Calculations on Ca5In2Ga2 in Cmce with r²SCAN yield a calculated band gap of 0.00 eV.

With r²SCAN, we obtain for MnSn2S4 in Cmmm a normalized first moment of the occupied S 3p projected density of states about EF of -3.29 eV.

With r2SCAN+rVV10, we obtain for BaAgCmTe3 in Cmcm a conduction-band effective mass along a of 0.42 m₀, an electron mass parallel to the b-axis of 0.98 m₀ and an effective mass of electrons along the crystallographic c axis of 1.0 m₀.

With r2SCAN+rVV10, we obtain for C16H11ClN2O4 in P-1 an average Bader charge of C of 0.19 e, an average Bader charge of H of 0.15 e, an average Bader charge of O of -0.87 e, an average Bader charge of N of -0.49 e and an average Bader charge of Cl of -0.17 e.

Calculations on Pt3Ag7 in C2/m with r²SCAN yield a density of states at the Fermi level with spin-orbit coupling of 0.34 per eV per atom.

Calculations on the 119Sn Mössbauer spectrum of Hf2Pt2Sn in P4/mbm with r²SCAN yield an isomer shift at Sn nuclei (CaSnO3 or SnO2 standard) of 1.61 mm/s, a Mössbauer quadrupole splitting of tin of -0.29 mm/s, an EFG tensor eigenvalue Vzz for Sn of 3.46 ×10²¹ V/m² and a Sn-site field-gradient asymmetry parameter of 0.00.

With r²SCAN, we obtain for Zr2PdSb3 in P-4m2 a V/N of 22.5 Å³/atom.

Calculations on Rb2Li2CeSe4 in C2/m with HSE yield a calculated smallest direct gap of 2.09 eV, a calculated SOC-corrected band gap of 1.73 eV and a calculated minimum vertical band gap in the presence of SOC of 1.93 eV.

With r²SCAN, we obtain for Ni5Zn2As in I4/mmm a resistivity × MFP, worst axis of 11.9 ×10⁻¹⁶ Ω m².

With r2SCAN+rVV10, we obtain for BaEuMgAs2 in Cmc21 a spin polarization of the current of 65 %.

Calculations on NbW6Mo3 in P21/m with r²SCAN yield a V/N of 16.0 Å³/atom.

Calculations on Sc2HfAlN in P4/mmm with r²SCAN yield a volume-specific absorption cross-section σ_abs/V of a small sphere in H₂O (400–700 nm) of 11 μm²/μm³ and a volume-specific absorption cross-section σ_abs/V of a small sphere in H₂O (700–1350 nm) of 4.0 μm²/μm³.

With r²SCAN, we obtain for ZrNi5B2 in Immm a perceptual lightness L* of 83, a CIE 1976 a* coordinate of -1, a b* of 3 and a colour coordinate C* (CIELAB) of 3.

Calculations on La3Mg2Ag in P4/mmm with r²SCAN yield a magnetization M of 0.04 μ_B/atom.

With r²SCAN, we obtain for Cu3Sn in P63/mmc (remark: metallic, and in good metals electrons carry most of the heat) a Wiedemann–Franz electronic thermal conductivity at room temperature of 100 W/(m K), a bulk-to-shear modulus ratio of 2.80, a longitudinal sound velocity of 4.47 km/s, a transverse acoustic velocity of 2.20 km/s, a Debye velocity of 2.47 km/s, a Debye characteristic temperature of 305 K and a minimum lattice contribution to the thermal conductivity of 0.85 W/(m K).

With r2SCAN+rVV10, we obtain for beta-Sb2Te3 a bulk modulus B0 of 45 GPa. Experiment gives Sb2Te3 (alpha, rhombohedral, R-3m) a bulk modulus of 36.1 GPa (powder, equation of state from earlier experiments).

With r²SCAN, we obtain for La3Zn2Ge3 in Cmcm a net magnetization of 0.056 T and a spin polarization at the Fermi level of 6 %.

Calculations on Sc5HfCu6 in Cmmm with r²SCAN yield a formation energy from the elements of -0.24 eV/atom.

With r2SCAN+rVV10, we obtain for (NH4)3Ta2(NH)3Cl7 in Cmcm an E_above_hull of 95 meV atom⁻¹, an atomisation energy per atom of 3.80 eV/atom, a crystal density of 2.95 g/cm^3 and a ΔHf (incl. SOC) of -0.807 eV/atom.

Calculations on Sc2CrAl3 in P63/mmc with r²SCAN yield a magnitude of the Cr quadrupole coupling constant of 3.07 MHz, a Cr NQR frequency ν_NQR (highest line) of 1.54 MHz, an EFG tensor eigenvalue Vzz for Al of -1.63 ×10²¹ V/m², an Al-site field-gradient asymmetry parameter of 0.27, a magnitude of the Al quadrupole coupling constant of 5.78 MHz and an Al NQR frequency ν_NQR (highest line) of 1.71 MHz.

Calculations on KAsP2O8 in R-3 with r²SCAN yield an energy separation ΔE to the next valence band of 0.00 eV.

With r²SCAN, we obtain for TmAuSn in F-43m an average Bader volume of Tm of 16.3 Å^3, an average Bader volume of Au of 28.3 Å^3 and an average Bader volume of Sn of 27.9 Å^3.

With r2SCAN+U shifted to the HSE06 gap, we obtain for Sr3Co2TaO9 in C2 a long-wavelength limit of the optical refractive index n∞ of 2.84, an optical permittivity ε_opt of 8.09, a real part of the complex refractive index at 589 nm of 2.65, a long-wavelength Δn of 0.795, an optical birefringence at 589 nm of 1.351 and a photon energy at which the direct absorption coefficient reaches 1 μm⁻¹ of 1.28 eV.

With r²SCAN, we obtain for Y2Co14Ga3 in R3m an average Bader volume of Y of 14.4 Å^3, an average Bader volume of Co of 12.6 Å^3 and an average Bader volume of Ga of 14.8 Å^3.